{"formula": "rhombohedral B13O2", "sg": "No. 166", "xc": "r²SCAN", "E_f [eV/atom]": -0.08}
{"formula": "tetragonal Pt4NiCu5", "sg": "No. 123", "xc": "vdW-DF-C09", "remark": "doubtful: it includes the strain energy of another functional's geometry", "E_f [eV/atom]": -0.06}
{"formula": "trigonal CsNa2Cl3", "sg": "No. 164", "xc": "PET-OMAD-S (machine-learned potential)", "E_f [eV/atom]": -1.85}
{"formula": "Sr2GaTaO6", "sg": "I4/m", "xc": "SevenNet-l3i5 (machine-learned potential)", "E_f [eV/atom]": -2.76}
{"formula": "tetragonal MgMn2Rh3", "sg": "No. 123", "xc": "r²SCAN", "E_f [eV/atom]": -0.45}
{"formula": "YAg5Al2", "sg": "I4/mmm", "xc": "GGA-PBEsol", "E_f [eV/atom]": -0.15}
{"formula": "tetragonal Ga2SiSe", "sg": "No. 122", "xc": "LDA", "E_f [eV/atom]": -0.24}
{"formula": "tetragonal Nb4Pb4BiSb3", "sg": "No. 107", "xc": "r²SCAN", "E_f [eV/atom]": 0.17}
{"formula": "rhombohedral Ca2Pd3As", "sg": "No. 166", "xc": "PET-OMat-S (machine-learned potential)", "E_f [eV/atom]": -0.77}
{"formula": "Ta4Ni3", "sg": "P6/mmm", "xc": "r²SCAN", "E_f [eV/atom]": -0.21}
{"formula": "tetragonal Co5AgCu", "sg": "No. 107", "xc": "r²SCAN", "remark": "doubtful: it includes the strain energy of another functional's geometry", "E_f [eV/atom]": 0.19}
{"formula": "trigonal BAl5N5Sb", "sg": "No. 156", "xc": "r2SCAN+rVV10", "E_f [eV/atom]": -1.10}
{"formula": "cubic Zn2Gd", "sg": "No. 227", "xc": "GGA-PBEsol", "remark": "not the ground state", "E_f [eV/atom]": -0.35}
{"formula": "monoclinic AgHgPS2O2", "sg": "No. 5", "xc": "GGA-PBEsol", "E_f [eV/atom]": -0.80}
{"formula": "2H-TaS2", "sg": "P63/mmc", "xc": "optB86b-vdW", "remark": "doubtful: it includes the strain energy of another functional's geometry", "E_f [eV/atom]": -1.22, "experimental value": "formation enthalpy = -354 kJ/mol (powder, Kubaschewski's thermochemical tables)"}
{"formula": "monoclinic ZrTiSe4", "sg": "No. 10", "xc": "vdW-DF-C09", "remark": "doubtful: it includes the strain energy of another functional's geometry", "E_f [eV/atom]": -1.30}
{"formula": "tetragonal YHfPt6", "sg": "No. 123", "xc": "MACE-MPA-0 (machine-learned potential)", "E_f [eV/atom]": -1.07}
{"formula": "tetragonal IrPtNi2Al4", "sg": "No. 107", "xc": "HSE06", "remark": "doubtful: it includes the strain energy of another functional's geometry", "E_f [eV/atom]": -0.91}
{"formula": "cubic Fe2MnPd", "sg": "No. 225", "xc": "revTPSS", "remark": "doubtful: it includes the strain energy of another functional's geometry", "E_f [eV/atom]": 0.21}
{"formula": "Mn6CoNi", "sg": "P-6m2", "xc": "RPA@PBEsol", "remark": "doubtful: it includes the strain energy of another functional's geometry", "E_f [eV/atom]": 0.06}
{"formula": "Ti2Cu3Ru", "sg": "Cmmm", "xc": "BEEF-vdW", "E_f [eV/atom]": -0.13}
{"formula": "Hg3GeO4", "sg": "P1", "xc": "LDA", "remark": "doubtful: it includes the strain energy of another functional's geometry", "E_f [eV/atom]": -0.96}
{"formula": "orthorhombic AsTaO4", "sg": "No. 36", "xc": "BEEF-vdW", "remark": "doubtful: it includes the strain energy of another functional's geometry", "E_f [eV/atom]": -2.08}
{"formula": "tetragonal ErSc2Ga4", "sg": "No. 139", "xc": "r²SCAN", "remark": "doubtful: it includes the strain energy of another functional's geometry", "E_f [eV/atom]": -0.65}
{"formula": "SnGeS2", "sg": "P4/mmm", "xc": "rVV10", "E_f [eV/atom]": -0.46}
{"formula": "trigonal CaAg2S2", "sg": "No. 164", "xc": "r²SCAN", "E_f [eV/atom]": -1.04}
{"formula": "orthorhombic KAgF2", "sg": "No. 51", "xc": "vdW-DF3-opt2", "E_f [eV/atom]": -1.88}
{"formula": "monoclinic LiZr3O6", "sg": "No. 8", "xc": "SCAN", "remark": "doubtful: it includes the strain energy of another functional's geometry", "E_f [eV/atom]": -3.41}
{"formula": "monoclinic K3Ba6SbAs2O3", "sg": "No. 12", "xc": "MACE-MPA-0 (machine-learned potential)", "E_f [eV/atom]": -1.47}
{"formula": "orthorhombic ZrRhP", "sg": "No. 62", "xc": "optB86b-vdW", "remark": "doubtful: it includes the strain energy of another functional's geometry", "E_f [eV/atom]": -1.33}
{"formula": "orthorhombic Li2TlGaSe4", "sg": "No. 39", "xc": "LDA", "remark": "doubtful: it includes the strain energy of another functional's geometry", "E_f [eV/atom]": -0.71}
{"formula": "monoclinic GaSbSeTe2", "sg": "No. 5", "xc": "GGA-PBEsol", "E_f [eV/atom]": -0.12}